ordered InAs0.75Sb0.25 (space group P3m1, No. 156), (11-20) surface, 6.7-Å-thick slab; DFT (PBE); electron affinity (EA): 4.15 eV
wurtzite GaN (space group P63mc), (10-10) surface, 8.3 Å film; DFT (PBEsol); electron affinity (EA): 4.10 eV [observed: electron affinity = 4.06 eV ((10-10) face, scanning tunnelling spectroscopy in vacuum)]
InAl2As3 (space group Imm2, No. 44), (010) surface, 6.2-Å-thick slab; PBEsol+D3(BJ); electron affinity (EA): 5.01 eV
MgCdAsCl (space group P3m1, No. 156), (11-20) surface, 6.6-Å-thick slab; PBEsol+D3; electron affinity (EA): 4.34 eV
GaAs, thin (110)-oriented layer, ~8 Å thick, outermost As replaced by Sb; DFT-LDA; electron affinity (EA): 4.19 eV
GaS, sheet; HSE06 hybrid DFT; electron affinity (EA): 3.55 eV
ordered BiSbSe1.5Te1.5, neutral Te on the Se site (next to 1 Bi and 2 Sb) in a sheet, 20-site supercell; revTPSS (remark: doubtful); electron affinity (EA): 4.76 eV
chalcopyrite ZnGeP2, (110) surface, 5.8-Å-thick slab; DFT (PBE); electron affinity (EA): 5.09 eV [observed: ZnGeP2 (I-42d): electron affinity = 3.58 eV]